[HSE06 hybrid DFT] triclinic Sn₄Ge₂Si₃C₃ in P1: volume = 19.5 Å³ per atom
[r2SCAN meta-GGA] CuPt4 in Fmmm: volume = 14.6 Å³ per atom
[DFT (PBEsol)] cubic ZnNiAs in F4̄3m: volume = 14.6 Å³ per atom
[rVV10] monoclinic MgSbO₂F in P2₁/m, under uniaxial strain of +2% in the [001] direction: volume = 14.0 Å³ per atom
[DFT (PBEsol)] tetragonal Co₂RuW in P4/mmm: volume = 12.1 Å³ per atom
[PET-OMat-S (machine-learned potential)] tetragonal Zn₂MgS₃ in I4̄m2: volume = 21.1 Å³ per atom
[r2SCAN meta-GGA] tetragonal Au₄La in I4/mmm: volume = 21.7 Å³ per atom
[r2SCAN meta-GGA] orthorhombic ordered Ge₀.₅Sn₂.₅C in Pmm2: volume = 23.2 Å³ per atom
[DFT (PBEsol)] Nb6PtSn in Pm-3: volume = 17.5 Å³ per atom
[HSE06 hybrid DFT] tetragonal In₂Zn₂NiPdTi₂ in P4̄m2: volume = 15.8 Å³ per atom
[r2SCAN meta-GGA] Mo6AgNi in Pm-3: volume = 15.1 Å³ per atom
[PET-MAD-S 1.6 (machine-learned potential)] tetragonal ordered LaY₂Sn₀.₅Si₀.₅C in I4/mmm: volume = 24.4 Å³ per atom
[HSE06 hybrid DFT] monoclinic ordered BeSiP₀.₅As₁.₅ in C2: volume = 18.3 Å³ per atom
[SCAN+rVV10] antiperovskite AlY₃C: volume = 23.1 Å³ per atom
[HSE06+D3] monoclinic C₃BrN in P2₁/m, under 2 GPa: volume = 17.1 Å³ per atom
[mBEEF] tetragonal AgNbHf in P4/nmm: volume = 18.4 Å³ per atom
[DFT (PBEsol)] tetragonal SnZr in P4/mmm: volume = 21.6 Å³ per atom
[SOGGA] cubic Bi₃Rh₄Nb₄Sb in P4̄3m (remark: doubtful): volume = 19.9 Å³ per atom
[r2SCAN meta-GGA] CoPt3 in R-3m: volume = 14.4 Å³ per atom [lab value: CoPt3 (Pm-3m): volume = 14.06 Å³/atom (diffraction)]
[PET-MAD-S 1.6 (machine-learned potential)] cubic zinc hexafluorotitanate in Fm3̄m, (001) in-plane biaxial strain of +1.5%: volume = 14.9 Å³ per atom
[DFT-LDA] tetragonal PdNiLa₂ in P4/mmm: volume = 21.5 Å³ per atom
[MACE-MPA-0+D3(BJ) (machine-learned potential)] O-form phosphorus pentoxide: volume = 12.7 Å³ per atom [lab value: volume = 12.45 Å³/atom (diffraction)]
[r2SCAN meta-GGA] W4Rh in I4/m: volume = 15.6 Å³ per atom
[DFT (PBEsol)] Ti2GeN in R-3m: volume = 12.7 Å³ per atom